{"compound": "rhombohedral platinum nickel oxide PtNi3O6", "space_group": "R3, No. 146", "system": "+1% biaxial strain in the (0001) plane", "method": "HSE06 hybrid DFT", "V/N [Å3/atom]": 9.8}
{"compound": "monoclinic niobium tungsten selenide NbWSe4", "space_group": "P2/m, No. 10", "method": "GFN1-xTB (tight binding)", "V/N [Å3/atom]": 17.6}
{"compound": "triclinic Ga2TeSH2", "space_group": "P1, No. 1", "method": "HSE06+D3(BJ)", "V/N [Å3/atom]": 20.3}
{"compound": "cubic intermetallic TaRuFe4", "space_group": "F-43m, No. 216", "method": "r2SCAN meta-GGA", "remark": "doubtful", "V/N [Å3/atom]": 13.0}
{"compound": "WCo2Ni", "space_group": "P4/mmm", "method": "MACE-MPA-0 (machine-learned potential)", "V/N [Å3/atom]": 11.7}
{"compound": "tetragonal LaVO4", "space_group": "I41/amd", "method": "SCAN+rVV10", "V/N [Å3/atom]": 15.0, "measured": "LaVO4 (P21/c): volume 13.90 Å³/atom (293 K, diffraction)"}
{"compound": "rhombohedral NbN (niobium nitride)", "space_group": "R3m, No. 160", "method": "DFT (PBEsol)", "V/N [Å3/atom]": 10.6, "measured": "NbN (Fm-3m): volume 10.57 Å³/atom (diffraction)"}
{"compound": "trigonal La2O2Se (lanthanum oxyselenide)", "space_group": "P-3m1, No. 164", "system": "at 2 GPa", "method": "HSE06 hybrid DFT", "V/N [Å3/atom]": 20.2, "measured": "La2O2Se (P-3m1) at ambient pressure: volume 20.44 Å³/atom (diffraction)"}
{"compound": "Cd3Se2Te", "space_group": "P3m1", "method": "WC", "V/N [Å3/atom]": 30.0}
{"compound": "Ga3BNP3", "space_group": "Cm", "method": "MACE-MPA-0 (machine-learned potential)", "V/N [Å3/atom]": 16.3}
{"compound": "tetragonal intermetallic MoPtAl2", "space_group": "P4/mmm, No. 123", "system": "-2% biaxial strain in the (001) plane", "method": "DFT (PBEsol)", "V/N [Å3/atom]": 14.4}
{"compound": "Au2In3Sn", "space_group": "R3m", "method": "DFT (PBEsol)", "V/N [Å3/atom]": 23.7}
{"compound": "InGe2SbSe5", "space_group": "P3m1", "method": "optPBE-vdW", "V/N [Å3/atom]": 26.7}
{"compound": "hexagonal rubidium sodium phosphide Rb2NaP", "space_group": "P63/mmc, No. 194", "method": "SevenNet-l3i5 (machine-learned potential)", "V/N [Å3/atom]": 34.7}
{"compound": "Pt2CuAl", "space_group": "Fm-3m", "method": "optPBE-vdW", "V/N [Å3/atom]": 14.3}
{"compound": "Mo", "space_group": "Fd-3m", "method": "HSE06 hybrid DFT", "V/N [Å3/atom]": 16.0, "measured": "Mo (Im-3m): volume 15.58 Å³/atom (diffraction)"}